Simulation summary

According to HSE06@PBE, AgAlSeTe [Cc] has a theoretical band gap of 1.9 eV. At the DFT (PBE) level, InSc$_2$YN$_4$ [P4mm] (-1.5% (001) biaxial strain) shows a theoretical band gap of 0.4 eV. According to HSE06@PBE, ZnCdMgSe$_3$ [P3m1] has a theoretical band gap of 1.8 eV. According to HSE06@PBE, WSSe [P-6m2] has a theoretical band gap of 1.3 eV. Experiment gives WSSe (P3m1) an optical gap of 1.84 eV (film, 1 layer, photoluminescence band centre). According to DFT (LDA), ScZnInO4 [R3m] (remark: without LO-TO splitting) has a highest zone-center phonon of 644 cm-1. According to DFT (PBE), lanthanum lutetium oxide [P3m1] (under uniaxial strain of +1.5% in the [11$\bar{2}$0] direction) has an energy relative to the unstrained cell of -0.191 meV/atom and a uniaxial stress, positive in tension of -0.072 GPa. At the DFT (LDA) level, Fe [Fm-3m] (remark: doubtful) shows a bulk modulus of 346 GPa. As measured, Fe (body-centered cubic, Im-3m) has a bulk modulus of 164.4 GPa (300 K, energy-dispersive X-ray diffraction). At the r2SCAN+D3(BJ)-ATM level, In$_6$PAs$_5$ [P3m1] (+1.2% (0001) biaxial strain) shows a volume of 28 Å³/atom. At the GFN1-xTB (tight binding) level, SiC [P-6m2] (+1.2% biaxial strain in the (0001) plane) shows an energy relative to the unstrained cell of 8.438 meV/atom and a mean in-plane stress, positive in tension of 6.854 GPa. At the WC level, Sb$_2$AlP$_3$ [P$\bar{6}$m2] shows a formation energy of 0.2 eV/atom. According to GFN1-xTB (tight binding), Si$_3$Ge$_2$Sn [P3m1] (+2.4% (0001) biaxial strain) has a lowest optical phonon at the zone centre (negative if imaginary) of 41.28 cm⁻¹. According to SevenNet-0 (machine-learned potential), In$_4$ZnHgO$_8$ [F$\bar{4}$3m] has a volume of 14 Å³/atom. According to DFT (PBE), ScInO3 [R-3c] has a theoretical smallest direct gap of 1.911 eV. According to MACE-MPA-0 (machine-learned potential), Al$_2$InScN$_4$ [I$\bar{4}$] has an elastic constant C44 of 108.5 GPa, a Poisson's ratio (Hill average) of 0.310, a longitudinal speed of sound in a polycrystal of 7.452 km/s, a transverse speed of sound in a polycrystal of 3.907 km/s and an elastic Debye temperature of 558.2 K. At the DFT (r2SCAN) level, HfZr3O8 [Pmm2] (+1% biaxial strain in the (010) plane) shows a theoretical smallest direct gap of 4.775 eV. According to r2SCAN+rVV10, rutile NbO2 [P42/mnm] has a volume of 12 Å³/atom. Measurements on NbO2 (I41/a) find a volume of 11.59 Å³/atom (diffraction). At the DFT (PBEsol) level, PbSi5N8 [R-3m] shows a theoretical band gap of 0.9 eV. At the SevenNet-0 (machine-learned potential) level, Na2Ba3Sr3 [R3m] shows a shear modulus (Hill average) of 6.49 GPa, a Young's modulus (Hill average) of 17.48 GPa, an elastic constant C11 of 29.25 GPa, an elastic constant C12 of 14.75 GPa, an elastic constant C13 of 13.03 GPa and an elastic constant C33 of 31.03 GPa. According to PBE0, In$_4$P$_3$As [Amm2] has a theoretical band gap of 1.8 eV. At the DFT (LDA) level, SnMn$_3$C [Pm$\bar{3}$m] (-2% (001) biaxial strain) shows a magnetic moment of 0.6 μB/atom. In the lab, unstrained SnMn3C (cubic antiperovskite, Pm-3m) shows a saturation moment per atom of 0.234 μB (powder, 5 K, SQUID magnetization). According to DFT (LDA), Ni [P63/mmc] (started as P63/mmc) (remark: doubtful: it includes the strain energy of another functional's geometry) has an energy relative to the fcc structure of 11.73 meV/atom. According to rSCAN, Ge$_3$Si [P3m1] (+1.5% (0001) biaxial strain) has a theoretical band gap of 0.2 eV. At the SevenNet-0 (machine-learned potential) level, Zr2VRu3Si3 [Amm2] (+1.5% uniaxial strain along [001]) shows a volume of 15 Å³/atom. At the r2SCAN+rVV10 level, NbTiZrN$_3$ [I4mm] (+1% (001) biaxial strain) shows a theoretical band gap of 0.0 eV. At the DFT (PBE) level, GeWO$_5$ [I4mm] (at 8 gigapascals) shows a volume of 16 Å³/atom. At the DFT (PBEsol) level, cubic perovskite STO (under biaxial strain of +1.5% in the (111) plane, other dimensions fixed) shows an energy relative to the unstrained cell of 6.688 meV/atom and a mean in-plane stress, positive in tension of 6.228 GPa. At the PBE+rVV10L level, NbTaSSe$_3$ [P3m1] (-1.5% (0001) biaxial strain) (remark: doubtful) shows a density of states within about 0.4 eV of the Fermi level of 0.668 states/eV per atom. At the PET-OMat-S+D3(BJ) (machine-learned potential) level, Ga4PAs3 [R3m] shows a lowest optical phonon at the zone centre (negative if imaginary) of 46.28 cm⁻¹. According to DFT (r2SCAN), SnK$_2$GeI$_6$ [Pm] has an electron effective mass of 0.36 m_e. At the BLYP level, Re$_3$Si [Pm$\bar{3}$n] shows a formation energy of 0.4 eV/atom. As measured, Re3Si (phase not stated) has a formation enthalpy of -12.6 kcal/mol (298 K). At the DFT (PBEsol) level, K6ZnS4 [P63mc] shows an electron effective mass of 0.35 m_e. At the DFT (PBE) level, CrNbCN [P3m1] (using the NbMoCN cell parameters) (remark: doubtful) shows a resistivity times mean free path, ρλ (in the basal plane) of 14.48 10⁻¹⁶ Ω m² and a resistivity times mean free path, ρλ (along c) of 29.46 10⁻¹⁶ Ω m².